{"compound": "PoTeSe4", "space_group": "#10", "method": "rVV10", "mean atomic volume [Å^3/atom]": 29.4}
{"compound": "VCrNbC3", "space_group": "C2", "method": "DFT (PBEsol)", "mean atomic volume [Å^3/atom]": 9.5}
{"compound": "Hf2GaBi3", "space_group": "#115", "system": "at a pressure of 3 GPa", "method": "SevenNet-0 (machine-learned potential)", "mean atomic volume [Å^3/atom]": 23.8}
{"compound": "kesterite Cu2ZnSnSe4", "space_group": "I-4", "method": "PET-OMAD-S (machine-learned potential)", "mean atomic volume [Å^3/atom]": 22.6, "measured": "Cu2ZnSnSe4 (I-42m): volume 22.93 Å³/atom (diffraction)"}